1T-MoTe₂, with the lattice vectors of VTe₂
functional: r2SCAN+rVV10
remark: without LO-TO splitting
highest zone-center phonon: 245 cm-1
observed: unstrained MoTe2 (P63/mmc): highest zone-centre phonon = 290 cm⁻¹ (micro-Raman)

AuSnSb [F-43m]
functional: PBEsol+D3
remark: without LO-TO splitting
highest zone-center phonon: 105 cm-1

CuAu-type InGaAs₂, [001] axis strained by +3%, remaining dimensions unchanged
functional: PET-OMat-S+D3(BJ) (machine-learned potential)
remark: without LO-TO splitting
highest zone-center phonon: 232 cm-1

4Ha-TaSe₂, (0001)-plane biaxial strain: -2%
functional: rVV10
remark: without LO-TO splitting
highest zone-center phonon: 262 cm-1